First-principles data

Formula, Space group, System, Theory, Remark, Result, experiment
rhombohedral TiAlO3, R3c, -, PET-OMat-S (machine-learned potential), -, cell volume per atom 10 Å³ per atom, -
hexagonal SbB2N3, P-6m2, using the AlB2N3 cell parameters, LDA, doubtful, D(E) averaged from about 0.4 eV below to about 0.4 eV above E_F 0.272 states/eV per atom, -
SiPBr, Ima2, -, GW (G0W0 from PBE), -, calculated minimum direct band gap 2.314 eV, -
orthorhombic Ta2O5, Pmmn, -0.75% (100) biaxial strain, PET-OMAD-S (machine-learned potential), doubtful, strain energy 2.328 meV atom⁻¹; average in-plane stress (σ_xx + σ_yy)/2 (tensile > 0) -3.651 GPa, -
tetragonal Cs2Sn2Cl3Br3, P-4m2, uniaxial strain ∥ [100]: +3.6%, PBE, -, cell volume per atom 40 Å³ per atom, -
rhombohedral Na2BiNbO6, R3, -, vdW-DF-C09, -, electron band mass 0.74 m₀, -
monoclinic ZrTiO4, Pc, uniaxial strain ∥ [100]: +1.5%, PBEsol, doubtful, electron band mass 1.76 m₀, -
orthorhombic WTiO4, Cmmm, uniaxial strain ∥ [001]: +2.25%, LDA, -, first-shell W bond distance (max.) 2.005 Å; strain averaged over the two transverse directions -0.699 %, -
rhombohedral InAl3O6, R32, +2% (0001) biaxial strain, PBEsol, -, length of lattice vector a 5.059 Å; c-axis lattice parameter 26.47 Å; theoretical density 4.956 g cm⁻³; mean nearest-neighbor separation 1.918 Å; shortest In–neighbor distance in the first coordination shell 2.099 Å; first-shell In bond distance (max.) 2.258 Å, -
orthorhombic Ag2Co2Si2O7, Ama2, -, PBE+U, -, magnetic moment 0.0 μB/atom, -
PbTi2SiO8, P3m1, -, SevenNet-0 (machine-learned potential), -, heat of formation -2.3 eV/atom, -
cubic perovskite PbHfO3, -, -, revTPSS, -, cell volume per atom 14 Å³ per atom, PbHfO3 (Pbam): volume 14.12 Å³/atom (diffraction)
Nb4AsP3, C2, +2% biaxial strain in the (010) plane, PET-MAD-S 1.6 (machine-learned potential), -, cell volume per atom 17 Å³ per atom, -
VBGe2, R3m, -, PBEsol, -, length of lattice vector a 3.086 Å; c-axis lattice parameter 19.93 Å; theoretical density 6.276 g cm⁻³; mean nearest-neighbor separation 2.274 Å, -
rhombohedral VNbCP, R3m, -, BLYP, doubtful: it includes the strain energy of another functional's geometry, heat of formation -0.6 eV/atom, -
K2OsCl5Br, I4mm, -3% biaxial strain in the (001) plane, SevenNet-l3i5 (machine-learned potential), -, strain energy 2.230 meV atom⁻¹; average in-plane stress (σ_xx + σ_yy)/2 (tensile > 0) -0.464 GPa, -
AlN, -, -, r²SCAN, -, cell volume per atom 10 Å³ per atom, volume 10.43 Å³/atom (diffraction)
trigonal SnPt2S6, P-31m, -2% (0001) biaxial strain, PBE+D3(BJ), without LO-TO splitting, highest phonon wavenumber at q = 0 (without LO–TO splitting) 341 cm-1, -
SnWS2Se2, P3m1, -, rVV10, -, min. optical phonon freq. at Γ (imag. as negative) 24.91 cm-1, -
Z phase (NbCrN), -, -0.5% (001) biaxial strain, r²SCAN, -, D(E) averaged from about 0.2 eV below to about 0.2 eV above E_F 0.351 states/eV per atom; strain energy 1.291 meV atom⁻¹; average in-plane stress (σ_xx + σ_yy)/2 (tensile > 0) -3.773 GPa, -
GeSnO2, P4/nmm, at 2 GPa, rev-vdW-DF2, -, volume change -5.065 %, -
monoclinic Ni8Ge3Si5, Pm, -1.5% (001) biaxial strain, PBEsol, -, D(E) averaged from about 0.4 eV below to about 0.4 eV above E_F 0.294 states/eV per atom; strain energy 5.506 meV atom⁻¹; average in-plane stress (σ_xx + σ_yy)/2 (tensile > 0) -4.622 GPa, -
rhombohedral GeSi4, R-3m, -0.5% (0001) biaxial strain, PBEsol, -, calculated VBM–CBM gap 0.4 eV, "Si0.8Ge0.2 (alloy, amorphous): optical gap 1.62 eV (film, hydrogenated (a-Si1-xGex:H), glow discharge)"
rhombohedral AlTaCSi, R3m, -, PBE, -, theoretical density 7.729 g cm⁻³; mean nearest-neighbor separation 2.256 Å; length of lattice vector a 3.052 Å; c-axis lattice parameter 19.81 Å; mean distance between the aluminum site and the 3 closest atoms 2.042 Å, -